First-principles data

Cu2GeSSe2(100) surface in Cmc21, 11.5 Å slab | PBEsol | theoretical smallest direct gap: 0.456 eV
MgHgS2(010) surface in Cm, 4.1 Å slab | sX-LDA | theoretical smallest direct gap: 2.848 eV
BeZn3Se4(11-20) surface in R3m, 3.9 Å slab | HSE06 | theoretical smallest direct gap: 3.743 eV
Cs2AuCdO(010) surface in P21/m, 9.7 Å slab | r2SCAN | theoretical smallest direct gap: 0.684 eV
ScAl5N6(10-10) surface in P31m, 9.6 Å slab | LDA | theoretical smallest direct gap: 3.152 eV
Li2ZrF6 (lithium hexafluorozirconate) in P-31m, (10-11) surface, 9.5 Å slab | HSE06 | theoretical smallest direct gap: 8.566 eV
Mg2Zn2S3Te(010) surface in Cm, 8.0 Å slab | HSE12 | theoretical smallest direct gap: 3.855 eV
Pb2Sn4S3Se3 in P2/m, (110) surface, 10.8 Å film | LDA | theoretical smallest direct gap: 0.327 eV
TiMo2S3Se3 in Cm, sheet, 1 layer | r²SCAN+D3(BJ) | theoretical smallest direct gap: 0.379 eV
Cd3Hg2S3Se2 in C2 | r2SCAN | theoretical smallest direct gap: 0.599 eV
Cd2HgS2Se(010) surface in Imm2, 6.3 Å slab | HSEsol | theoretical smallest direct gap: 1.996 eV
Zr2TiS3Se3 in Cm, 2D slab, 2 layers thick | HSE06+D3 | theoretical smallest direct gap: 1.047 eV
Pd2GeO6 in C2/m, 2D slab, 1-layer-thick film | PBEsol | theoretical smallest direct gap: 1.796 eV
Sr3V2O8 in C2 | HSE06 | theoretical smallest direct gap: 5.466 eV [measured: Sr3V2O8 (R-3m): band gap 3.45 eV (powder, 295 K, UV-visible diffuse reflectance)]
SrCuBiSe3 in P21/m, (010) surface, 4.1 Å film | HSE06 | theoretical smallest direct gap: 2.336 eV
Cs2Ga2As2O, (110) surface slab, roughly 8 angstroms thick, using the ordered phase's crystallographic axes | HSE06 | theoretical smallest direct gap: 2.104 eV
AuAlS2 in P2/c, (010) surface, 14.1 Å film | mTASK | theoretical smallest direct gap: 2.673 eV
BeTlBr3(001) surface in C2/m, 5.4 Å slab | r²SCAN+rVV10 | theoretical smallest direct gap: 4.315 eV
Na2ScO6I(11-20) surface in R-3, 8.2 Å slab | HISS | theoretical smallest direct gap: 2.859 eV
In4AlAs3Sb2 in R3m, (11-20) surface, 4.4 Å film | HSE06 | theoretical smallest direct gap: 2.180 eV
Rb3AuSn4(100) surface in Pmmn, 14.1 Å slab | LDA | theoretical smallest direct gap: 0.537 eV
RbSrCl2Br in P4/mbm | sX-LDA | theoretical smallest direct gap: 5.363 eV | hole mass (harmonic mean over directions): 2.046 m_e
Al2AsSb in Pmc21, (010) surface, 21.7 Å film | r²SCAN+D3(BJ) | theoretical smallest direct gap: 1.054 eV
Ga2Al2NP3 in P3m1 | HSE06 | theoretical smallest direct gap: 0.892 eV | hole mass (harmonic mean over directions): 0.336 m_e
MgHg3Te4(11-20) surface in R3m, 9.2 Å slab | HSEsol | theoretical smallest direct gap: 1.593 eV
Tl2SeI4(101) surface in I4/mmm, 17.6 Å slab | HSE06 | theoretical smallest direct gap: 2.194 eV
NaCd4P3(11-20) surface in R-3m, 6.5 Å slab | sX-LDA | theoretical smallest direct gap: 0.241 eV
CoRhAs2 in P21/m, (010) surface, 3.5 Å film | HSEsol (remark: doubtful) | theoretical smallest direct gap: 0.276 eV
MgCd5Te6 in Cm | HSE06 | theoretical smallest direct gap: 1.772 eV
Tl2HfBr2I4 in C2/m | r2SCAN | theoretical smallest direct gap: 2.444 eV
GeO2 (germanium dioxide), (001) surface slab, thickness ≈ 10 Å, Te substituted for the outermost O | r2SCAN | theoretical smallest direct gap: 1.730 eV
Mg2SeI2 in R-3m, 2D slab, 1-layer-thick film | HSE06+D3 | theoretical smallest direct gap: 4.027 eV | hole mass (harmonic mean over directions): 0.456 m_e